Within PBE, the PtMo(100) surface in Pmma (11.2 Å thick film) is found to have an electronic density of states near the Fermi level (within about 0.2 eV) of 0.969 states/eV per atom.
Within PBEsol, a neutral N interstitial in LiIn in Pm-3m (32-atom cell) is found to have an electronic density of states near the Fermi level (within about 0.4 eV) of 0.303 states/eV per atom.
Within PBEsol, Ge5SiC2 in P3m1 is found to have an electronic density of states near the Fermi level (within about 0.4 eV) of 0.134 states/eV per atom.
Within r²SCAN, GeCSi10 in Cm (remark: doubtful: it includes the strain energy of another functional's geometry) is found to have a mixing enthalpy with respect to C2/m GeSi<sub>5</sub> and C2/m CSi<sub>5</sub> of -10.91 meV atom⁻¹.
Within PBEsol, a (110) surface slab of InP (ca. 8 Å thick, outermost phosphorus exchanged for antimony) is found to have an IP of 4.25 eV.
A neutral Se vacancy (V<sub>Se</sub>) in a sheet of TaSe<sub>2</sub> (36-atom simulation cell, Ta-rich chemical potentials) was studied in MACE-MPA-0 (machine-learned potential), where its defect formation enthalpy ΔH<sub>f</sub> equals 1.06 eV.
Within MACE-MPA-0 (machine-learned potential), the vacancy-ordered double perovskite PbCs<sub>2</sub>Cl<sub>6</sub>(110) surface (3.8 Å thick film) is found to have a surface energy γ of 0.09 J m⁻².
Ge substituting for Si in FeSi-type RuSi in P213 (1 in 16) was studied in PBE, where its calculated largest E<sub>g</sub> near the Fermi energy equals 0.219 eV and its calculated E<sub>LUMO</sub> − E<sub>HOMO</sub> equals 0.219 eV. Experiment gives undoped RuSi (P213) a band gap of 0.31 eV (activated resistivity).
Within PBEsol, a neutral O vacancy in alpha-cristobalite SiO2 in P41212 (24-atom cell) is found to have an average nearest-neighbor outward relaxation at the defect site of -0.290 Å.
The (110) surface of B2 NiAl in Pm-3m (16.4 Å film) was studied in revPBE, where its E<sub>vac</sub> − E<sub>F</sub> equals 4.49 eV. Experimentally, it has a work function of 4.81 eV (CsCl structure (B2), (110) face, photoemission low-energy cutoff).
Within LDA, substitutional Al on the Si site (Al<sub>Si</sub>) in willemite-II Si<sub>3</sub>N<sub>4</sub> (1/12 substitution) is found to have a net spin magnetic moment per cell of 1.001 Bohr magnetons and a largest on-site spin moment of 0.034 Bohr magnetons.
the w-BN(11-20) surface in P6<sub>3</sub>mc (6.4 Å thick film) was studied in PBE (remark: doubtful: it includes the strain energy of another functional's geometry), where its surface energy γ equals 2.23 J m⁻².